Simulation summary

| crystal | space group | experimental value | method | longitudinal acoustic velocity (vL) [km s⁻¹] | vT [km s⁻¹] | ΘD [K] |
|---|---|---|---|---|---|---|
| YB6 | Pm-3m | Debye temperature 706 K (CaB6-type cubic, single crystal, calorimetric, low-temperature specific heat) | BLYP | 8.60 | 4.63 | 652 |
| hexagonal close-packed Tm | - | longitudinal speed of sound 3.02 km/s, transverse speed of sound 1.809 km/s (293 K), Debye temperature 200 K (0 K, from elastic constants) | rVV10 | 3.11 | 1.83 | 193 |